HfSiSe (P4/nmm, #129); GGA-PBE; V/N: 18 Å³/atom; vs measured: volume = 18.27 Å³/atom (diffraction)
Cr₃NiSb₄ (P3̄m1, #164); GGA-PBEsol; enthalpy of formation: 0.1 eV/atom
KMgSb (P4/nmm, #129); LAK; calculated bandgap energy: 1.7 eV
β-CoAl; DFT-LDA; density of states within about 0.2 eV of the Fermi energy: 0.432 states/eV per atom; average Fermi velocity: 3.239 10⁵ m/s
YGaN₂ (P3m1, #156); DFT-LDA; calculated smallest direct gap: 1.048 eV
HfZrO₄ (Pmmn, #59); GGA-PBEsol (remark: doubtful); static relative permittivity: 60; vs measured: Hf0.5Zr0.5O2 (alloy, Pca21): static permittivity = 33.66 (at 100 kHz, 12 nm ALD ferroelectric film between TiN electrodes, annealed at 500 °C, from butterfly-shaped voltage sweep, capacitance-voltage)
RbTe₂Se₆ (R3̄m, #166); GGA-PBEsol; calculated bandgap energy: 0.0 eV
Ga₂BiSb₃Te₉, two-dimensional crystal, using the InGa₂Sb₃Te₉ cell parameters; GGA-PBEsol; average distance from each atom to its closest neighbor: 2.887 Å; distance between the outermost atomic planes: 7.193 Å; average Bi-site bond length (6 nearest neighbors): 3.080 Å
Sc₃InN₄ (C2/m, #12), biaxially strained by +0.75% in the (001) plane; GGA-PBE (remark: without LO-TO splitting); ω_max(Γ): 589 cm-1
La2Lu2N3F3 (Pm), -2% biaxial strain in the (001) plane; r²SCAN; mh* (harmonic average over directions): 1.110 m₀; E_strain: 7.506 meV per atom; average in-plane stress (tensile positive): -3.591 GPa
Mg2Zn3O5 (R3m), -2.4% biaxial strain in the (0001) plane, other dimensions held; GGA-PBE; average distance from each atom to its closest neighbor: 1.965 Å; minimum distance from Mg to its nearest neighbors: 1.950 Å; longest center-to-vertex distance in the Mg coordination polyhedron: 1.968 Å
Al (Fm-3m); GGA-PBEsol; elastic constant C44: 38.55 GPa; νH: 0.317; longitudinal sound velocity vl (polycrystalline): 6.819 km s⁻¹; polycrystalline transverse sound velocity: 3.527 km s⁻¹; θD^el: 464.8 K; vs measured: C44 = 29 GPa (fcc, single crystal), Poisson's ratio = 0.33 (cast), longitudinal speed of sound = 6420 m/s (298 K, rolled), transverse speed of sound = 3.04 km/s (approximate), Debye temperature = 428 K (fcc)
Ag2ClBr (Imma); GGA-PBE; calculated smallest direct gap: 0.653 eV
cubic double perovskite Sr₂GaSbO₆; GGA-PBEsol (remark: doubtful); mh* (harmonic average over directions): 0.942 m₀
Sb₂Te₃ (R3̄m, #166), biaxially strained by +2% in the (0001) plane; HSEsol (remark: doubtful: the step to a band edge, which was taken from another method's bands, may not hold here); calculated bandgap energy: 0.0 eV; vs measured: unstrained Sb2Te3 (R-3m): band gap = 0.3 eV (300 K)
VSnSe₄, two-dimensional crystal; GGA-PBE; E_vac − EF: 5.4 eV